formula & symmetry & case & method & remark & result & observed \\
\hline
α-zinc sulfate & - & -1.6% [010] uniaxial strain & GGA-PBEsol & doubtful: the cell may not be fully relaxed & lattice constant a 8.652 angstrom; lattice constant c 4.788 angstrom; mass per unit volume 3.939 g cm⁻³; avg. transverse strain εT 0.388 % & ZnSO4 (Pnma): a = 8.604, b = 6.746, c = 4.774 Å (crystal structure refinement, on the paper's own axes); unstrained ZnSO4 (Pnma): density = 3.8 g/cm³ \\
Ti3Sr2BaO9 & P-3m1, #164 & - & GGA-PBE & - & lattice constant a 5.621 angstrom; lattice constant c 6.876 angstrom; mass per unit volume 5.297 g cm⁻³; mean nearest-neighbour (NN) spacing 2.145 angstrom; distance from oxygen to the closest atom in its first coordination shell 1.984 angstrom; longest O–neighbour distance in the first coordination sphere 1.991 angstrom & - \\
Ga10P8SbAs & Pm, #6 & - & GGA-PBE & - & lattice constant a 6.853 angstrom; b-axis length 3.961 angstrom; lattice constant c 16.34 angstrom; mass per unit volume 4.318 g cm⁻³; mean nearest-neighbour (NN) spacing 2.396 angstrom; cell angle beta (conventional cell) 98.00 degrees & - \\
MgFeF4 & Cmmm & -0.75% uniaxial strain along [001] & GGA-PBEsol & - & lattice constant a 6.706 angstrom; b-axis length 6.862 angstrom; lattice constant c 3.003 angstrom; mass per unit volume 3.752 g cm⁻³; mean nearest-neighbour (NN) spacing 1.997 angstrom; distance from iron to the closest atom in its first coordination shell 2.045 angstrom & - \\